Calculations on Ir1 Mg1 Sn1 (F-43m) with DFT (PBEsol) yield a total magnetic moment per atom of 0.0 μB per atom.
With r2SCAN+D4, we obtain for F4 Sb1 (C2) a calculated band gap E_g of 4.0 eV.
With r2SCAN meta-GGA, we obtain for H2 Na6 S1 Te1 (Fm-3m) a calculated band gap E_g of 3.5 eV.
With derived from HSE06 and from r2SCAN's bands with HSE06's correction to the gap (with spin-orbit coupling), we obtain for KHoS2 (P63/mmc) (temperature: 300, carriers: holes, doping: 19) (remark: 4f levels left out) a calculated band gap with SOC of 3.14 eV.
Calculations on H2 N1 Na1 (C2/c) with HSE06 hybrid DFT yield a calculated band gap E_g of 3.9 eV.
With HSE06 hybrid DFT, we obtain for Ba1 Hf1 N2 (P4/nmm) a calculated minimum vertical gap between the valence and conduction bands of 2.28 eV. Experimentally, Ba1 Hf1 N2 (P4/nmm) has a smallest direct gap of 2.18 eV (298 K, diffuse reflectance).
Calculations on In2O2(CO3) (Cm) with r2SCAN meta-GGA yield a total magnetic moment per atom of 0.0 μB per atom.
Calculations on Ag1 As2 Na1 Te4 (C2/m) with HSE06 hybrid DFT yield a calculated band gap E_g of 0.8 eV.
With r2SCAN+rVV10, from the Fermi surface, we obtain for Cu1 La1 Sb2 (P4/nmm) a mean plasma frequency of 4.84 eV.
With r2SCAN+rVV10, from the optical spectrum, we obtain for Be1 N1 Ti1 Zr2 (Cmcm) a Drude plasma frequency of 3.20 eV.
Calculations on Be1 Rh2 (I4/mmm) with r2SCAN meta-GGA yield an atomic volume of 12 Å^3/atom.
With r2SCAN meta-GGA, we obtain for In1 O4 V1 (I4_1/amd) an atomic volume of 12 Å^3/atom. In experiments on In1 O4 V1 (Cmcm), the volume is 13.53 Å³/atom (diffraction).
Calculations on Ti2CH (P3m1) with PBEsol, Reuss's bound at 300 K yield a PBEsol Reuss bulk modulus K_R at 300 K of 160 GPa.
Calculations on ScHf2S4 (Amm2) with r2SCAN meta-GGA yield a total magnetic moment per atom of 0.0 μB per atom.
With rev-vdW-DF2, we obtain for Ag2 O3 Se1 (P31m) a mass per unit volume of 5.45 g/cm³ and an energy above the convex hull of competing phases of 118 meV per atom. Measurements on Ag2 O3 Se1 (P21/c) find a density of 5.93 g/cm³ (298 K).
Calculations on Cu1 In1 O4 Ti1 (R3m) with r2SCAN meta-GGA yield a formation energy from the elements of -2.0 eV per atom.